Calculated properties

cubic AlAs by HSE06+D3 → a-axis length 5.616 Å [experimental value: a = 5.63 Å (cubic)]
tetragonal CoO6Ta2 in P4_2/mnm by r2SCAN → a-axis length 4.747 Å, cell length c 9.118 Å [experimental value: a = 4.73, c = 9.16 Å (trirutile)]
kieserite-type FeSO4·H2O by revPBE → a-axis length 7.060 Å, b lattice parameter 7.960 Å, cell length c 7.896 Å, β angle 114.41 deg [experimental value: a = 7.086, b = 7.554, c = 7.78 Å (monoclinic kieserite type (alpha), single crystal, 293 K, C2/c setting, single-crystal XRD, on the paper's own axes)]
orthorhombic Cs2HgSe2 in Pbam by r2SCAN+D4 → a-axis length 8.279 Å, b lattice parameter 10.390 Å, cell length c 4.770 Å [experimental value: a = 8.185, b = 10.33, c = 4.711 Å (100 K, diffraction, on the paper's own axes)]
defect chalcopyrite Ga2Se4Zn in I-4 by PBE → a-axis length 5.635 Å, cell length c 11.076 Å [experimental value: a = 5.496, c = 10.99 Å (defect chalcopyrite, 298 K, structure assignment uncertain)]
orthorhombic Ba2BiInS5 in Cmc2_1 by HSE06+D3 → a-axis length 4.119 Å, b lattice parameter 18.064 Å, cell length c 12.610 Å [experimental value: a = 4.253, b = 18.252, c = 12.685 Å (293 K, diffraction, on the paper's own axes)]
L21 Ru2SiV by HSE06+D3 → a-axis length 5.815 Å
orthorhombic CsCu2I3 in Cmcm by HSE06 → a-axis length 11.169 Å, b lattice parameter 14.114 Å, cell length c 5.797 Å [experimental value: a = 10.505, b = 13.147, c = 6.072 Å (diffraction, on the paper's own axes)]
C40 NbSi2 in P6222 by LAK → a-axis length 4.823 Å, cell length c 6.598 Å [experimental value: a = 4.819, c = 6.592 Å (hexagonal)]
alpha-Co2O4Si by PBE+U → a-axis length 10.436 Å, b lattice parameter 6.087 Å, cell length c 4.843 Å [experimental value: a = 10.284 Å (powder XRD with Si standard, on the paper's own axes)]
Bi2WO6 in Pca21 by LAK → a-axis length 5.582 Å, b lattice parameter 16.723 Å, cell length c 5.620 Å [experimental value: a = 5.434, b = 16.432, c = 5.456 Å (296 K, diffraction, on the paper's own axes)]
tetragonal O4VY in I4_1/amd by PBEsol → a-axis length 7.109 Å, cell length c 6.239 Å [experimental value: a = 7.13 Å (ZrSiO4 type)]